DFT results

Crystal & Space group & Case & Theory & Theoretical energy band gap [eV] & lab value \\
\hline
trigonal Hf$_{3}$SSe$_{2}$Te$_{3}$ & P3m1 & -3% biaxial strain parallel to (0001) & rev-vdW-DF2 & 0.0 & - \\
orthorhombic La$_{2}$Co$_{2}$Al & Immm & - & PBEsol & 0.0 & - \\
Hg3CdSeTe3 & Pmm2 & - & SOGGA & 0.0 & - \\
tetragonal MgGa$_{2}$SiN$_{4}$ & I$\bar{4}$2m & - & GW (G0W0 from r²SCAN) & 4.5 & - \\
trigonal HfZrNbTe$_{6}$ & P3m1 & - & HSE12+SOC & 0.0 & - \\
Ba4CaTe5 & I4/mmm & +1.6% biaxial strain in the (110) plane & mBJ & 2.2 & - \\
tetragonal Hf$_{3}$TiPd$_{2}$ & P4mm & - & mBEEF & 0.0 & - \\
rhombohedral NaScS$_{2}$ & R3m & - & LDA & 1.5 & - \\
tetragonal LaRhAl$_{4}$Si$_{2}$ & P4/mmm & - & r2SCAN & 0.0 & - \\
monoclinic HgAl$_{2}$Se$_{2}$Te$_{2}$ & C2 & - & GW (G0W0 from HSE06) & 2.4 & - \\
tetragonal LaAg$_{2}$Al$_{2}$ & I4/mmm & +1.5% biaxial strain parallel to (110), zero out-of-plane strain & r²SCAN+SOC & 0.0 & - \\
tetragonal Cd$_{2}$SiS$_{4}$ & I$\bar{4}$2m & - & DD-r²SCANH & 3.9 & - \\
monoclinic ZnN$_{6}$ & C2 & - & DSH & 6.9 & - \\
monoclinic CaGa$_{2}$SiP$_{3}$N & Cm & - & HSE06 & 1.2 & - \\
LiInS2 & Pmn21 & - & HSEsol & 2.1 & LiInS2 (Pna21): band gap 3.6 eV \\
wurtzite boron phosphide & P6$_{3}$mc & +0.5% biaxial strain parallel to (10$\bar{1}$0) & r²SCAN0 & 2.5 & unstrained BP (F-43m): band gap 2.0 eV (300 K) \\
SrSiF & R-3m & - & HISS & 1.0 & - \\
trigonal InMnVF$_{6}$ & P312 & - & LDA & 0.0 & - \\
cubic ScMnNiPt & F$\bar{4}$3m & lattice parameters set to ScMnRhPt values & HISS & 0.0 & - \\
orthorhombic Fe$_{3}$PdB$_{2}$ & Fmm2 & - & PBEsol+DMFT & 0.0 & - \\
orthorhombic Ta$_{2}$VN$_{3}$ & Amm2 & - & HISS+SOC & 0.0 & - \\
SrZn2GaSi & I4mm & +0.8% uniaxial strain along [100] & MS0 & 0.0 & - \\
rhombohedral Y$_{2}$ZnPt$_{3}$ & R$\bar{3}$m & - & HISS & 0.0 & - \\
Y4Se3SCl4 & Fmm2 & +2.25% shear strain between [100] and [001] & DSH & 4.2 & - \\
fergusonite yttrium tantalate & C2/c & - & r²SCAN+SOC & 4.7 & optical gap 5.0 eV (single crystal, absorption edge from Tauc plots of polarized transmittance) \\
monoclinic Li$_{5}$H$_{4}$F & C2/m & - & LDA & 3.8 & - \\
tetragonal LuScTi$_{4}$Co$_{6}$ & I4/mmm & - & r2SCAN & 0.0 & - \\
orthorhombic Li$_{3}$Lu$_{2}$ScPt$_{3}$Ge$_{3}$ & Imm2 & - & PBE0-1/3+SOC & 2.0 & - \\
AgCuIn2Te4 & I-42m & -2% biaxial strain in the (001) plane & HSE06 & 0.8 & - \\
Ta5Al & Cmmm & - & r²SCAN+D3(BJ)-ATM & 0.0 & - \\
monoclinic gadolinium pyrosilicate & C2/m & +0.75% biaxial strain parallel to (100) & DD-RSH-CAM & 8.2 & - \\
orthorhombic V$_{6}$AlGe & Amm2 & - & r2SCAN & 0.0 & - \\